PBEsol predicts that Ca2Cu4Te3Se (Cm) (remark: doubtful) has a mean electronic relative permittivity of 11.35 and a long-wavelength refractive index (mean over directions) of 3.369.
EV93 predicts that GaBiAg2S4 (I-4, no. 82) has a mean electronic relative permittivity of 6.838 and a long-wavelength refractive index (mean over directions) of 2.615.
PBEsol gives Ga2CaSe2Te2 (Cccm, no. 66) (remark: doubtful) a mean electronic relative permittivity of 9.299 and a long-wavelength refractive index (mean over directions) of 3.050.
r2SCAN+D3(BJ) predicts that KRb3Pd2O4 (Cm) has a mean electronic relative permittivity of 4.191 and a long-wavelength refractive index (mean over directions) of 2.047.
r2SCAN+D3(BJ)-ATM gives Cs2TeCl4IBr (I4mm) a mean electronic relative permittivity of 3.633, a long-wavelength refractive index (mean over directions) of 1.906 and a birefringence (extraordinary less ordinary index) of 0.174.
PBEsol gives YLaLi2Te4 (P2/m, no. 10) (remark: doubtful) a mean electronic relative permittivity of 8.934 and a long-wavelength refractive index (mean over directions) of 2.989.
EV93 predicts that B5N2P2As (Imm2, no. 44) (remark: doubtful) has a mean electronic relative permittivity of 8.463 and a long-wavelength refractive index (mean over directions) of 2.909.
PBEsol predicts that AlGa4PAs4 (R3m, no. 160) (remark: doubtful) has a mean electronic relative permittivity of 12.34 and a long-wavelength refractive index (mean over directions) of 3.513.
r2SCAN+D3(BJ) predicts that orthorhombic lanthanum orthotantalate (uniaxially strained by +1% along [010]) has a mean electronic relative permittivity of 4.682 and a long-wavelength refractive index (mean over directions) of 2.164. Measurements on unstrained LaTaO4 (monoclinic P21/c) find an electronic permittivity of 4.63 (ceramic, 300 K, infrared reflectivity fit).
PBEsol gives PtSr2O4 (Cmmm, no. 65) (in the unit cell of Ca2PtO4) (remark: doubtful) a mean electronic relative permittivity of 4.436 and a long-wavelength refractive index (mean over directions) of 2.106.
LDA predicts that cubic aluminum monophosphide (applied [110]–[001] shear of +1.5%) has a mean electronic relative permittivity of 8.419 and a long-wavelength refractive index (mean over directions) of 2.902. Experiment gives unstrained AlP (F-43m) an electronic permittivity of 7.54. Experiment gives unstrained AlP (zincblende, F-43m) a refractive index of 3 (at 500 nm).
r2SCAN+D3(BJ)-ATM predicts that Al2Si2S3O3 (P1, no. 1) has a mean electronic relative permittivity of 4.881 and a long-wavelength refractive index (mean over directions) of 2.209.
PBEsol predicts that PbCdLi2O4 (I-42m, no. 121) (remark: doubtful) has a mean electronic relative permittivity of 6.036 and a long-wavelength refractive index (mean over directions) of 2.457.
r2SCAN+D3(BJ)-ATM gives Ta4Bi3InO16 (P1, no. 1) a mean electronic relative permittivity of 5.465 and a long-wavelength refractive index (mean over directions) of 2.338.
PBEsol predicts that Al3As2Sb (Imm2, no. 44) (remark: doubtful) has a mean electronic relative permittivity of 10.49, a mean lattice thermal conductivity at 300 K of 35.03 W/(m K), a mean lattice thermal conductivity at 300 K with a single isotope of each element of 35.50 W/(m K) and a long-wavelength refractive index (mean over directions) of 3.239.
SG4 predicts that β-TaNO (P2_1/c, no. 14) (-0.8% isotropic strain within the (010) plane) has a mean electronic relative permittivity of 8.893 and a long-wavelength refractive index (mean over directions) of 2.982.